Calculated properties

compound, space group, system, functional, remark, result, experiment
Ba3SiF, No. 12, -, r²SCAN+rVV10, -, plasma frequency 1.02 eV; rms Fermi velocity 2.17 ×10⁵ m/s; resistivity times mean free path 112 ×10⁻¹⁶ Ω m²; lowest plasma frequency 0.90 eV; highest plasma frequency 1.15 eV; resistivity times mean free path along best axis 86.3 ×10⁻¹⁶ Ω m², -
Zr-Ni-Pd compound ZrNiPd, No. 12, -, DFT (r2SCAN), -, absorption of a small sphere in water (400 to 700 nm) 9.8 μm²/μm³; absorption of a small sphere in water (700 to 1350 nm) 7.1 μm²/μm³, -
magnesium cobalt niobium oxide Mg2CoNb2O8, No. 15, -, r²SCAN+U, -, nearest neighbours (Nb–O) 1.82 Å; nearest neighbours (Mg–O) 1.98 Å; nearest neighbours (Co–O) 2.07 Å, -
La3Ir2Al4, C2/m, -, DFT (r2SCAN), -, volume 22.9 Å³ per atom, -
Ga(NO2)(NO3)4, No. 82, -, r²SCAN+rVV10, -, volume 12.0 Å³ per atom, "Ga(NO2)(NO3)4 (C2): volume = 12.78 Å³/atom (173 K, diffraction)"
Rb2PuAs2O6, No. 164, -, r²SCAN+U, -, quadrupole coupling size (As) 180 MHz; highest NQR line (As) 89.9 MHz; field gradient Vzz (O) 10.1 ×10²¹ V/m²; field gradient's asymmetry (O) 0.04; quadrupole coupling size (O) 6.27 MHz; highest NQR line (O) 1.88 MHz, -
potassium iron fluoride K2FeF6, No. 12, -, r²SCAN+U, -, hole mass (along a) 2.7 m_e; hole mass (along b) 17 m_e, -
TiAg3Zn12, P4/mmm, -, DFT (r2SCAN), -, formation energy -0.06 eV per atom, -
CoRhGa2, P4/mmm, -, DFT (r2SCAN), -, resistivity times mean free path along worst axis 17.7 ×10⁻¹⁶ Ω m², -
yttrium scandium phosphide Y4ScP5, No. 87, -, DFT (r2SCAN), -, shear modulus 64.1 GPa; Young's modulus 156 GPa; Poisson ratio 0.22; density 4.16 g/cm³; hydrostatic bulk modulus 91.4 GPa; universal anisotropy index 0.35, -
yttrium iridium germanide Y2Ir3Ge5, No. 36, -, DFT (r2SCAN), -, nearest neighbours (Ir–Ge) 2.44 Å; nearest neighbours (Y–Ir) 2.81 Å; nearest neighbours (Y–Ge) 2.91 Å, -
terbium rhodium germanide TbRhGe, No. 62, -, DFT (r2SCAN), -, interband ε2 (3 eV) 12; interband ε2 (5 eV) 8.3, -
K2CuP2O7, P-421m, -, r²SCAN+U, -, mean spins with what they induce (Cu) 1 μB, -
Ca2CePuN4, P2/m, -, DFT (r2SCAN), -, electron effective mass 8.10 electron masses, -
PbV2(P2O7)2, No. 2, -, r²SCAN+U, -, elastic constant (C24) 8.1 GPa; elastic constant (C25) -24.7 GPa; elastic constant (C26) -0.3 GPa; elastic constant (C34) -12.6 GPa; elastic constant (C35) -7.4 GPa; elastic constant (C36) 21.5 GPa, -
La4MnOS6, No. 186, -, DFT (r2SCAN), -, distance to the next valence band of its spin 0.00 eV, -
KHTeOF4, P21, -, r²SCAN shifted to the HSE06 gap, -, refractive index at long wavelengths 1.55; electronic permittivity 2.39; refractive index at 589 nm 1.56; birefringence at long wavelengths 0.073; birefringence at 589 nm 0.078; Abbe number 48, -
Li2Pb3Se4, C2/m, -, r²SCAN shifted to the HSE06 gap with spin–orbit coupling, -, computed onset above band gap 0.13 eV; onset of direct absorption at 10 per μm 1.61 eV; direct absorption at 589 nm 27 per μm; efficiency of an ideal solar cell 0.5 μm thick by direct absorption 30.0 %, -
gold indium sulfide AuInS2, No. 72, -, r²SCAN+rVV10 shifted to the HSE06 gap, -, refractive index at long wavelengths 2.55; electronic permittivity 6.52; refractive index at 589 nm 2.73; birefringence at long wavelengths 0.183; birefringence at 589 nm 0.206; onset of direct absorption at 1 per μm 2.88 eV, -
Sr-Pd-Pt compound Sr2PdPt2, No. 15, -, DFT (r2SCAN), -, reflectance (450 nm) 43 %; reflectance (550 nm) 46 %; reflectance (633 nm) 47 %; reflectance (650 nm) 47 %, -
Mn3Sn2Ge, P6/mmm, -, DFT (r2SCAN), "metallic, and in good metals electrons carry most of the heat", bulk over shear modulus 1.46; longitudinal sound speed 4.99 km/s; transverse sound speed 2.98 km/s; mean sound speed 3.30 km/s; Debye temperature 375 K; minimum lattice thermal conductivity 0.89 W/(m K), -
lithium oxide Li2O, No. 136, -, DFT (r2SCAN), -, hydrostatic bulk modulus 69.5 GPa, Li2O (Fm-3m): bulk modulus = 89 GPa (room temperature or extrapolated to static limit)
Rh2Sn5, C2/c, 119Sn Mössbauer spectrum, DFT (r2SCAN), -, mean isomer shift against CaSnO3 or SnO2 2.11 mm/s, -
Sr2Fe2Si2C, No. 12, -, DFT (r2SCAN), -, plasma frequency 2.57 eV; rms Fermi velocity 2.98 ×10⁵ m/s; resistivity times mean free path 24.3 ×10⁻¹⁶ Ω m²; lowest plasma frequency 1.47 eV; highest plasma frequency 3.42 eV; resistivity times mean free path along best axis 14.5 ×10⁻¹⁶ Ω m², -
manganese boride MnB2, No. 59, -, DFT (r2SCAN), -, largest spin moment within a sphere 1.11 μB, "MnB2 (P6/mmm): ordered moment = 2.6 μB (for Mn, by neutron diffraction)"
Pd-Zn-Al compound Pd2ZnAl6, No. 12, -, DFT (r2SCAN), -, absorption of a small sphere in water (400 to 700 nm) 12 μm²/μm³; absorption of a small sphere in water (700 to 1350 nm) 2.3 μm²/μm³, -
Cs3La3PuO8, R-3m, -, r²SCAN+U, -, quadrupole coupling size (La) 123 MHz; highest NQR line (La) 26.3 MHz, -
palladium gold sulfide Pd6Au5S, No. 71, -, DFT (r2SCAN), -, mean Bader charge (Pd) 0.14 e; mean Bader charge (Au) -0.11 e; mean Bader charge (S) -0.29 e, -
Fe10OF19, No. 38, -, r²SCAN+U, -, nearest neighbours (Fe–O) 1.92 Å; nearest neighbours (Fe–F) 1.97 Å, -
lanthanum manganese zinc carbide La2MnZnC, No. 123, -, DFT (r2SCAN), -, mean Bader charge (La) 1.36 e; mean Bader charge (Mn) 0.22 e; mean Bader charge (Zn) -1.11 e; mean Bader charge (C) -1.84 e, -
Pd-Cu-Al compound Pd12Cu3Al, No. 123, -, DFT (r2SCAN), -, plasma frequency 5.36 eV; rms Fermi velocity 3.82 ×10⁵ m/s; resistivity times mean free path 7.97 ×10⁻¹⁶ Ω m²; lowest plasma frequency 5.28 eV; highest plasma frequency 5.40 eV; resistivity times mean free path along best axis 7.85 ×10⁻¹⁶ Ω m², -
Mg-Pd-Au compound MgPd5Au6, No. 65, -, DFT (r2SCAN), -, plasma frequency 5.56 eV; rms Fermi velocity 7.11 ×10⁵ m/s; resistivity times mean free path 12.5 ×10⁻¹⁶ Ω m²; lowest plasma frequency 4.81 eV; highest plasma frequency 5.92 eV; resistivity times mean free path along best axis 10.9 ×10⁻¹⁶ Ω m², -